DFT results

1. rhombohedral WBSe₃ [R3m, rhombohedral], H at an interstitial site: the study of a defect (r²SCAN+rVV10, against HSE06's band edges) defect formation energy (DFE) with EF at the center of the band gap, under defect-favoring growth conditions 1.78 eV
2. orthorhombic BaTiN₂ [Cmce, orthorhombic]: HSE computed minimum direct band gap 2.23 eV, computed electronic band gap Eg with SOC included 2.23 eV
3. trigonal Al₃SbTe₃(0001) [P-3m1, trigonal]: r²SCAN+rVV10 surface energy σ 0.10 J/m²
4. tetragonal Rb₉Mg₃H₁₄F [I4/mcm, tetragonal]: r²SCAN bulk elastic modulus 15 GPa
5. orthorhombic Nb₂Fe₂GeSi [Pmc2₁, orthorhombic]: r²SCAN average energy of a set of vacancies 1.87 eV
6. orthorhombic KC₂PO₄N₄H₆ [Fdd2, orthorhombic]: r²SCAN volumetric mass density 2.01 g/cm³, formation energy ΔEcp relative to the most competing phases 35 meV per atom, atomisation energy per atom 4.52 eV atom⁻¹
7. cubic TiGeF₆(100) [P2₁3, cubic]: r²SCAN valence band maximum below the vacuum level 8.62 eV
8. trigonal Ta₁₀Ge₆Si(10-12) [P-31m, trigonal]: r²SCAN surface energy σ 2.05 J/m²
9. tetragonal MgPd [P4/mmm, tetragonal]: r²SCAN total magnetic moment per atom 0.00 μ_B/atom
10. tetragonal SrTiO₃ [I4/mcm, tetragonal]: r²SCAN for the defects, against the other code's G0W0 band edges p-type limit of EF − EV(G0W0) 1.21 eV, E_CBM(G0W0) − EF at the n-type doping limit -1.10 eV
11. monoclinic MoTeSe(100) [C2/m, monoclinic]: r²SCAN+rVV10 surface energy σ 0.17 J/m²
12. RaAc11Sb4Te8 [P4/mmm]: r²SCAN+rVV10 surface energy for the energetically favored orientation and termination 0.43 J/m², work function Φ for the most stable facet and termination 1.67 eV
13. cubic Fe₃Ni₂₀B₆ [Fm-3m, cubic]: r²SCAN computed band gap 0.00 eV
14. tetragonal Mn₃FeCo₄Sb₂ [I4/mmm, tetragonal]: r²SCAN (remark: the magnetic order is undecided) largest atom-resolved magnetic moment 3.75 Bohr magnetons, magnetisation μ0M 1.55 T, magnitude of the spin polarization at the Fermi level 12 %, magnetic energy difference ΔE = E_other − EFM (lowest-energy other order) 2 meV per magnetic atom
15. rhombohedral HfSnN₂ [R3m, rhombohedral]: r²SCAN+rVV10 volumetric mass density 8.78 g/cm³, formation energy ΔEcp relative to the most competing phases 303 meV per atom, atomisation energy per atom 5.78 eV atom⁻¹
16. orthorhombic Li₃Ba₃YSc₂O₉ [C222₁, orthorhombic]: r²SCAN+rVV10 bulk elastic modulus 113 GPa
17. NiCu4Zn [C2]: r²SCAN formation energy per atom -0.05 eV atom⁻¹
18. BaLaRhTiO6 [P21/m]: r²SCAN atomic volume 12.5 Å^3/atom
19. orthorhombic InGa₂Sb₂As [Cmc2₁, orthorhombic]: r²SCAN+rVV10 shear modulus 33 GPa, modulus of elasticity in tension 82 GPa
20. kotulskite (PdTe) [P63/mmc]: r²SCAN+rVV10 formation energy per atom -0.35 eV atom⁻¹; vs measured: formation enthalpy = -37.7 kJ/mol, or -0.195 eV/atom (kotulskite, 298.15 K)
21. monoclinic K₂HfTe₃ [C2/m, monoclinic]: r²SCAN+rVV10 shear modulus 18 GPa, modulus of elasticity in tension 44 GPa
22. TiCo2Ni [P4/mmm]: r²SCAN volumetric mass density 8.06 g/cm³, formation energy ΔEcp relative to the most competing phases 20 meV per atom, atomisation energy per atom 4.97 eV atom⁻¹, density of states at the Fermi level 0.53 per eV per atom
23. LiCu4Sn [F-43m]: r²SCAN shear modulus 30 GPa, modulus of elasticity in tension 83 GPa
24. monoclinic LiPrO₂(11-1) [P2₁/c, monoclinic]: r²SCAN surface energy σ 0.90 J/m²
25. orthorhombic Tl₂Zn₃S₄ [Ibam, orthorhombic]: r²SCAN atomic volume 23.0 Å^3/atom
26. triclinic Na₁₄Cd₃Sb₄O₂₀ [P1, triclinic], species: H2O: r²SCAN energy liberated on incorporation of H₂O 1.37 eV per molecule, gravimetric H₂O uptake in the first step 2.5 %
27. cubic Hg₂Sb₂O₇ [Fd-3m, cubic]: r²SCAN volumetric mass density 8.94 g/cm³, formation energy ΔEcp relative to the most competing phases -58 meV per atom, atomisation energy per atom 3.53 eV atom⁻¹
28. pyrochlore Nd₂Zr₂O₇: r²SCAN shear modulus 94 GPa, modulus of elasticity in tension 240 GPa; vs measured: shear modulus = 86 GPa (powder), Young's modulus = 162 GPa (293 K)
29. monoclinic CdZnGaAlSbAsS₂ [P2₁, monoclinic]: r²SCAN computed band gap 1.70 eV
30. monoclinic Tb₄O₄(O₂)Cl₂ [C2/m, monoclinic]: HSE volumetric mass density 6.44 g/cm³, formation energy ΔEcp relative to the most competing phases 6 meV per atom
31. rhombohedral Mg₂IrCu₃ [R-3m, rhombohedral]: r²SCAN total magnetic moment per atom 0.00 μ_B/atom
32. MgBeF4 [Cmcm]: r²SCAN+rVV10 bulk elastic modulus 63 GPa